First-principles data

* Ba2H6CoO6 in P21/c: PBE unit-cell edge length a 5.974 Å, b-axis length 6.509 Å, cell parameter along the c axis 10.30 Å, density ρ 4.372 g/cm³, mean NN distance 1.276 Å, angle β between the conventional lattice vectors a and c 124.2 ° [experiment: a = 6.085 Å (298 K, diffraction, on the paper's own axes)]
* TiMo in Pm-3m: PBE DOS near E_F (about ±0.2 eV) 1.776 states/eV per atom, Fermi velocity averaged over the Fermi surface 4.095 10⁵ m/s
* HfTa2C2Si in P-3m1, at 10 GPa: WC DOS near E_F (about ±0.2 eV) 0.567 states/eV per atom
* BaCaZr2O6 in Pm: MACE-MPA-0 (machine-learned potential) cell volume per atom 15.2 Å^3/atom
* TaWMoN3 in R3: PET-MAD-S 1.6 (machine-learned potential) Voigt–Reuss–Hill shear modulus 142.3 GPa, polycrystalline Young's modulus (Hill) 365.9 GPa, single-crystal elastic constant C11 477.6 GPa, single-crystal elastic constant C12 185.7 GPa, single-crystal elastic constant C13 171.8 GPa, single-crystal elastic constant C33 550.3 GPa
* Ga2PAs in Pmc21: HSE06@PBE calculated direct band gap 1.629 eV [experiment: GaP0.5As0.5 (alloy, F-43m): smallest direct gap 2.04 eV (polycrystal, 1e+17 carriers per cm³, 300 K, electroreflectance)]
* Sb2Se2Te in R-3m, -2% biaxial strain in the (0001) plane: HSE06 calculated direct band gap 0.435 eV
* hafnium orthosilicate in Cmmm: r²SCAN m_e* 0.56 m_0
* TaNbN2 in P-6: PET-MAD-S 1.6 (machine-learned potential) B_0 281 GPa
* CuMgAlAs2 in Pmmm: SevenNet-l3i5 (machine-learned potential) (remark: without LO-TO splitting) highest phonon wavenumber at q = 0 (without LO–TO splitting) 262 cm^-1
* bismuth antimonate in Cmmm: SevenNet-l3i5+D3(BJ) (machine-learned potential) (remark: without LO-TO splitting) highest phonon wavenumber at q = 0 (without LO–TO splitting) 688 cm^-1 [experiment: BiSbO4 (C2/c): highest zone-centre phonon 783 cm⁻¹ (powder, Raman)]
* BTiN2Cl in I-4m2: vdW-DF-cx harmonic average of the effective mass of holes over crystal directions 0.773 m_0
* NaV2TiF11 in C2/m: PBE+U unit-cell edge length a 8.838 Å, b-axis length 6.872 Å, cell parameter along the c axis 7.269 Å, angle β between the conventional lattice vectors a and c 114.5 °
* HgZnTe2 in P3m1: PBEsol+D3(BJ) (remark: doubtful: it includes the strain energy of another functional's geometry) formation energy -0.13 eV per atom
* LaBiGa2O6 in R3: BLYP formation energy -2.04 eV per atom
* B2 TiCu in Pm-3m: SevenNet-0 (machine-learned potential) formation energy -0.09 eV per atom [experiment: TiCu (P4/nmm): formation enthalpy -19.2 kJ/mol, or -0.0995 eV/atom (powder, high-temperature calorimetry)]
* HgZnSe2 in C2/m: r2SCAN+D3(BJ) formation energy -0.31 eV per atom
* LaTiFe4Si4 in C2/m: SevenNet-0 (machine-learned potential) lowest zone-centre optic mode frequency (negative when imaginary) 73.66 cm^-1
* molybdenum ditelluride, 2D slab: PBEsol (remark: doubtful) DOS near E_F (about ±0.2 eV) 0.199 states/eV per atom
* antimony sulfide, 2D slab, -2% uniaxial strain in its plane, at right angles to a shortest lattice vector: HSE06 calculated VBM–CBM gap 1.73 eV
* WC-type tungsten mononitride, +3.6% uniaxial strain along [1-100], other dimensions held: LDA (remark: without LO-TO splitting) highest phonon wavenumber at q = 0 (without LO–TO splitting) 468 cm^-1
* NaBaZrBiO6 in P4/nmm, -1% uniaxial strain along [110]: r²SCAN (remark: doubtful) harmonic average of the effective mass of holes over crystal directions 1.433 m_0
* W4S3Se5 in P3m1: HSE06@PBE calculated direct band gap 1.549 eV
* Hf3ZrSe3STe4 in Cm: PBE+D3(BJ) shortest S–X distance (X in the first shell) 2.515 Å, longest center-to-vertex distance in the S coordination polyhedron 2.552 Å
* cubic aluminum antimonide: PBE cell volume per atom 30.3 Å^3/atom [experiment: volume 28.86 Å³/atom (diffraction)]
* K2CuAs in Cmcm, -0.75% biaxial strain in the (001) plane: PET-OMAD-S (machine-learned potential) total energy per atom referenced to zero strain 0.416 meV per atom, avg. in-plane stress (+ = tension) -0.327 GPa
* akimotoite (magnesium metasilicate): PBEsol m_e* 0.39 m_0
* PtNiCu2 in C2/m, +1.5% biaxial strain in the (010) plane: PBE cell volume per atom 12.9 Å^3/atom
* BaZrInSi2 in Cmmm: PET-OMat-S (machine-learned potential) Voigt–Reuss–Hill shear modulus 16.18 GPa, polycrystalline Young's modulus (Hill) 44.02 GPa, Poisson's ratio (Voigt–Reuss–Hill average) 0.361, longitudinal acoustic velocity (polycrystalline average) 3.723 km/s, transverse acoustic velocity v_T in polycrystalline form 1.738 km/s, Debye temperature from elastic constants 199.8 K
* As4P3Br3, 2D slab, +2.4% uniaxial strain along a shortest lattice vector: PBE unit-cell edge length a 3.737 Å, b-axis length 24.64 Å, mean NN distance 2.509 Å, geometric thickness (center to center of the outermost atoms) 4.235 Å, shortest Br–X distance (X in the first shell) 2.673 Å, longest center-to-vertex distance in the Br coordination polyhedron 2.839 Å
* InGaS2, 2D slab: LDA (remark: doubtful) electron affinity 4.23 eV
* Hf3Zr2S10 in P-3m1: PBE+D3(BJ) calculated direct band gap 1.414 eV